Computed values

| Crystal | Space group | System | Functional | Remark | Ionization potential [eV] | measured |
|---|---|---|---|---|---|---|
| BiIr₂NbS₈ (bismuth iridium niobium sulfide) | Pmn2₁ | 2D sheet, 2-layer-thick film | LDA | doubtful | 5.83 | - |
| SrMgSe₂ (strontium magnesium selenide) | P4/mmm | (110) surface, film thickness 5.9 Å | HSE06@PBE | - | 5.34 | - |
| zinc-blende boron nitride (110) | - | film thickness 11.5 Å | HSE06@PBE | - | 7.59 | - |
| delafossite copper(I) gallium oxide (112̄0) | R3̄m | film thickness 7.4 Å | B3LYP+D3(BJ) | - | 5.62 | - |
| zinc-blende InSb | F-43m | (110) surface, 9.4 Å film | PBE | - | 4.57 | ionisation energy = 4.77 eV (single crystal, (110) face, photoelectric threshold) |
| Al₂TeSe | - | point defect v_Se⁰ in a sheet, 36 atoms per supercell | HSE06@PBE | doubtful | 5.56 | - |
| CdZn4Se5 | I-4m2 | (100) surface, 6.1 Å film | PBE | - | 5.57 | - |
| Ge₂STe (010) | Cm | film thickness 9.9 Å | HSE06@PBE | - | 4.91 | - |
| tin(IV) oxide (0001) | P3₂21 | film thickness 10.6 Å | HSE06@PBE | - | 8.86 | SnO2 (rutile, P42/mnm): ionisation energy = 8.5 eV |
| silver indium disulfide (010) | Pna2₁ | film thickness 16.3 Å | HSE06@PBE | - | 6.55 | - |
| α-elemental tin (110) | - | H-capped slab of thickness 11.6 Å | PW91 | - | 4.52 | - |
| SrCaCd₄Sb₄ (strontium calcium cadmium antimonide) | C2/m | (010) surface, film thickness 7.0 Å | AM05 | - | 3.86 | - |